DFT results

Task: estimate the DFT (r2SCAN) result for GaSiO<sub>3</sub> (space group P-31m).
Answer: mean electronic relative permittivity 3.303, long-wavelength refractive index (mean over directions) 1.817 and birefringence (extraordinary less ordinary index) 0.068

Q: What does DFT (r2SCAN) give for Hf<sub>2</sub>NbAu intermetallic (space group P4/mmm)?
A: The volume is 19 Å³ per atom.

Task: estimate the SevenNet-0+D3(BJ) (machine-learned potential) result for BaMgS<sub>2</sub>O<sub>8</sub> (space group R-3).
Answer: formation energy -2.2 eV per atom

Q: What does rev-vdW-DF2 give for TaSiP (space group P4/nmm)?
A: The bulk modulus is 177 GPa.

Q: What does DFT (PBEsol) give for AuNiTe<sub>2</sub> (gold nickel telluride) (space group R-3m) (cell parameters taken from AgNiTe<sub>2</sub>)?
A: The resistivity at 300 K is 22 μΩ cm.

Task: estimate the DFT (r2SCAN) result for Ga<sub>3</sub>AlP<sub>2</sub>Sb<sub>2</sub> (space group Pmm2).
Answer: hole mass (harmonic mean over directions) 0.163 m_e

Q: What does PET-OMat-S (machine-learned potential) give for In2BNAs2 (space group Cm) (remark: without LO-TO splitting)?
A: The highest zone-center phonon frequency is 939 cm⁻¹.

In the lab, Al0.8Sc0.2N (alloy, P63mc) shows a band gap of 5.0 eV (film, absorption edge from spectroscopic ellipsometry).
Q: What does B3PW91 give for ScAl<sub>4</sub>N<sub>5</sub> (scandium aluminum nitride) (space group I-4m2)?
A: The calculated band gap is 4.2 eV.

Q: What does revPBE0 give for KNaAl<sub>2</sub>Po<sub>3</sub>Te (space group C2)?
A: The calculated band gap is 2.6 eV.

Q: What does r2SCAN+rVV10 give for FeCu<sub>4</sub>S<sub>4</sub> (iron copper sulfide) (space group I-42m)?
A: The density of states within about 0.2 eV of the Fermi level is 0.313 states/eV per atom, the spin polarisation near the Fermi level is 92.65 % and the largest spin moment on one atom is 3.256 μB.

Q: What does SevenNet-l3i5+D3(BJ) (machine-learned potential) give for cadmium metavanadate (space group Amm2)?
A: The shear modulus (Hill average) is 8.42 GPa, the Young's modulus (Hill average) is 23.85 GPa, the Poisson's ratio (Hill average) is 0.416, the longitudinal speed of sound in a polycrystal is 4.221 km/s, the transverse speed of sound in a polycrystal is 1.603 km/s and the elastic Debye temperature is 208.7 K.

Q: What does PBE0-1/3 give for Cd<sub>2</sub>Hg<sub>4</sub>TeS<sub>3</sub>Se<sub>2</sub> (space group P1)?
A: The calculated band gap is 1.8 eV.